Simulation summary

Within r²SCAN+rVV10, Rb2Te2 (space group Cmmm) is found to have a formation energy of -1.00 eV/atom.

cubic NO₂ (space group Im3̄) was studied in r²SCAN+rVV10, where its total magnetic moment per atom equals 0.00 μB/atom.

Within r2SCAN meta-GGA, W₅C₄ (space group R3̄m) is found to have a total magnetic moment per atom of 0.00 μB/atom.

LiCo₂O₄ (space group Fd3̄m) was studied in r²SCAN, from the Fermi surface, where its average plasma frequency ω_p equals 1.28 eV.

KTi3Cl6 (space group P-31m) was studied in HSE06 hybrid DFT, where its calculated minimum vertical gap between the valence and conduction bands equals 0.59 eV.

Within HSEsol, Rb3As7 (space group R3m) is found to have an atomic volume of 36.5 A^3/atom. Measurements on Rb3As7 (P21/c) find a volume of 33.38 Å³/atom (diffraction).

Within GGA-PBE, lacunar spinel GaV₄Se₈ (space group F4̄3m) is found to have a maximum local magnetic moment of 1.17 μ_B, a magnetization of 0.22 T, a magnitude of the spin polarisation P at the Fermi energy of 100 % and an energy gain of the FM state over the most stable alternative spin configuration of 12 meV per magnetic atom. Experimentally, GaV4Se8 (rhombohedral lacunar spinel, R3m) has a saturation moment per atom of 0.06462 μB (single crystal, in a saturating field, SQUID magnetometry).

Within r2SCAN meta-GGA, Y₃Mg₂Cu₃Tl (space group Amm2) is found to have a bulk modulus K of 69 GPa.

Within HSE06 hybrid DFT, Cs₂SiS₃ (space group C2/m) is found to have a calculated minimum vertical gap between the valence and conduction bands of 4.10 eV.

Within r2SCAN meta-GGA, CuPdF₆ (space group P1̄) is found to have a total magnetic moment per atom of 0.12 μB/atom.

Cs₂RbVCl₆ (space group P1̄) was studied in r²SCAN+U, where its atomic volume equals 32.8 A^3/atom.

EuTaCrB6 (space group Imm2) was studied in r2SCAN meta-GGA, where its ρ_calc equals 8.06 g/cm³, its decomposition energy ΔE_d (compound minus competing phases) equals 71 meV/atom, its cohesive energy E_c equals 6.15 eV/atom and its N(E_F) equals 0.30 per eV per atom.

NbAl₄ (space group P4/nmm) (compare: mixture) was studied in RPBE, where its volume V from the Hammer–Hansen–Nørskov functional (RPBE) equals 16.46 A^3/atom and its ΔE_f (RPBE) equals -0.309 eV/atom.

Within HSE06 hybrid DFT, IrTeBr (space group Pmmn) is found to have a calculated electronic band gap of 0.15 eV.

V₃F₁₀ (space group C2/m) was studied in r²SCAN+U, where its maximum local magnetic moment equals 1.54 μ_B, its magnetization equals 0.33 T and its energy gain of the FM state over the most stable alternative spin configuration equals 1 meV per magnetic atom.

Within r²SCAN+U, AgFePdF₆ (space group R3) is found to have a total magnetic moment per atom of 0.33 μB/atom.